Simulation summary

As measured, Cd0.5Zn0.5S0.5Se0.5 (wurtzite, P63mc) has a band gap of 2.45 eV (film, 300 K, optical transmission). At the mBJ level, CdZnSSe (No. 156) ((0001) biaxial strain, ε_∥ = +2%, ε_⊥ = 0) shows a calculated smallest direct gap of 2.044 eV.